Computed values

At the GGA-PBEsol level, w-indium nitride (+1.5% biaxial strain in the (0001) plane) (remark: without LO-TO splitting) shows an ω$_{max}$(Γ) of 547 cm-1. Measurements on InN (F-43m) find a highest zone-centre phonon of 457 cm⁻¹ (film, Raman scattering).
According to GGA-PBE, Na4Au2SbAs in Amm2 (-0.75% biaxial strain in the (100) plane) has an a-axis length of 5.986 Å, a b-axis length of 9.091 Å, a unit cell dimension c of 7.260 Å, a mass density of 5.739 g/cm³, a mean distance to the closest neighbouring atom of 2.816 Å and a minimum first-shell distance around Au of 2.527 Å.